Simulation summary

Calculations on Sr6GaRu2O12 (C2/m, No. 12) with DFT-r2SCAN yield a states at the Fermi level per eV per atom of its element (Sr 4d) of 0.046, a states at the Fermi level per eV per atom of its element (Ga 4s) of 0.00, a states at the Fermi level per eV per atom of its element (Ga 4p) of 0.008, a states at the Fermi level per eV per atom of its element (Ru 4d) of 1.65 and a states at the Fermi level per eV per atom of its element (O 2p) of 0.13.
With DFT-r2SCAN, we obtain for LaSc2Rh (P4/mmm, No. 123) a nearest neighbours (Sc–Rh) of 2.79 Å and a nearest neighbours (La–La) of 3.29 Å.
With r2SCAN+rVV10, we obtain for C8H20N2O9 (C2/c) a volume of 8.7 Å³/atom. As measured, it has a volume of 9.10 Å³/atom (86 K, diffraction).
With DFT-r2SCAN, we obtain for EuOsGeSi (P2_1/m, No. 11) a volume of 19.2 Å³/atom.
Calculations on Sr2Ni3Sb4 (P-4m2, No. 115) with DFT-r2SCAN yield a formation energy of -0.60 eV/atom.
With DFT-r2SCAN, we obtain for SrAuZn (C2/m, No. 12) a mean Bader basin volume (Sr) of 19.5 Å³, a mean Bader basin volume (Au) of 31.0 Å³ and a mean Bader basin volume (Zn) of 21.2 Å³.
Calculations on Zr5MoRh4 (P4/mmm, No. 123) with DFT-r2SCAN yield a field gradient Vzz (Mo) of 8.79 ×10²¹ V/m², a field gradient's asymmetry (Mo) of 0.00, a quadrupole coupling size (Mo) of 4.68 MHz and a highest NQR line (Mo) of 1.40 MHz.
With DFT-r2SCAN, we obtain for Sm2Zn6Ge3 (P-62m) an elastic constant (C11) of 170 GPa, an elastic constant (C12) of 51.3 GPa, an elastic constant (C13) of 47.4 GPa, an elastic constant (C33) of 161 GPa and an elastic constant (C44) of 57.6 GPa.
Calculations on V2W4Mo3 (P-3m1, No. 164) with DFT-r2SCAN yield a states at the Fermi level per eV per atom of its element (V 3d) of 0.54, a states at the Fermi level per eV per atom of its element (W 5d) of 0.29 and a states at the Fermi level per eV per atom of its element (Mo 4d) of 0.32.
With DFT-r2SCAN, we obtain for Y3Pd (Pnma) a states at the Fermi level per eV per atom of its element (Y 4d) of 0.98 and a states at the Fermi level per eV per atom of its element (Pd 4d) of 0.10.
Calculations on YScSb (I4/mmm) with r2SCAN+rVV10 yield a states at the Fermi level of 0.85 per eV per atom.
With DFT-r2SCAN, we obtain for La4Au9Al13 (P-6m2) a mean Bader basin volume (La) of 22.2 Å³, a mean Bader basin volume (Au) of 33.3 Å³ and a mean Bader basin volume (Al) of 9.3 Å³.
Calculations on PuC10O2N2H10Cl4 (P-1, No. 2) with r2SCAN+rVV10 yield an energy above hull of 239 meV/atom, a cohesive energy of 4.85 eV/atom, a density of 2.65 g/cm³ and a formation energy with spin-orbit coupling of -0.555 eV/atom.
Calculations on CaInP (Pnma, No. 62) with r2SCAN+rVV10 shifted to the HSE06 gap yield a refractive index at 589 nm (along a) of 4.03, a refractive index at 589 nm (along b) of 4.97 and a refractive index at 589 nm (along c) of 4.82.
Calculations on Na3YBi2S6 (C2/m, No. 12) with DFT-r2SCAN yield an electron mass (along b) of 0.41 m_e, an electron mass (along a) of 0.41 m_e and an electron mass (normal to the ab plane) of 26 m_e.
With DFT-r2SCAN, we obtain for Y6C3Cl5 (C2/m, No. 12) a colour CIELAB (L*) of 54, a colour CIELAB (a*) of 2, a colour CIELAB (b*) of 7 and a colour CIELAB (C*) of 7.
With r2SCAN+rVV10, we obtain for CH3O3PSn (P2_1/c, No. 14) a formation energy of -1.22 eV/atom.
Calculations on Sr5(PO4)3Br (P63/m) with DFT-r2SCAN yield a field gradient Vzz (P) of 0.71 ×10²¹ V/m², a field gradient's asymmetry (P) of 0.29, a field gradient Vzz (Br) of 4.36 ×10²¹ V/m², a field gradient's asymmetry (Br) of 0.00, a quadrupole coupling size (Br) of 32.6 MHz and a highest NQR line (Br) of 16.3 MHz.
Calculations on LaIr2B2N (I4/mmm, No. 139) with DFT-r2SCAN yield a permittivity at 633 nm (ε1) of 10 and a permittivity at 633 nm (ε2) of 13.
With r2SCAN+rVV10, we obtain for Cs3AgPo (P6_3/m, No. 176) a resistivity times mean free path along worst axis of 285 ×10⁻¹⁶ Ω m².
With DFT-r2SCAN, we obtain for Sr2P6O17 (P21) a hole mass (at 3° from a) of 14 m_e and a hole mass (along b) of 46 m_e.
Calculations on Zr5Fe4Pd (P4/mmm) with DFT-r2SCAN yield a resistivity times mean free path along worst axis of 42.1 ×10⁻¹⁶ Ω m².
With r2SCAN+rVV10, we obtain for C23H24Cl2CoN5O2P (P1) a mean electron effective mass of 22.00 m_e.
Calculations on ordered LiVSe1.5S0.5 (P3m1, No. 156) with DFT-r2SCAN yield a mean Bader charge (Li) of 0.89 e, a mean Bader charge (V) of 1.36 e, a mean Bader charge (Se) of -1.10 e and a mean Bader charge (S) of -1.23 e.